| crystal | symmetry | measured | functional | calculated VBM–CBM gap [eV] |
|---|---|---|---|---|
| ScAsS$_3$ | No. 62 | - | r2SCAN+rVV10 | 1.04 |
| CdMn2Br6 | P-31m | - | r2SCAN+U+rVV10 | 3.41 |
| Bi2O2(TeO3) | Aem2 | band gap = 3.21 eV | r2SCAN+rVV10 | 2.48 |
| spinel ZnGa2O4 | Fd-3m | - | r²SCAN | 3.23 |